According to DFT (PBEsol), Sr3Al2Si2 in Immm, no. 71 has a volume of 27.1 Å³/atom. In experiments on it, the volume is 26.64 Å³/atom (diffraction).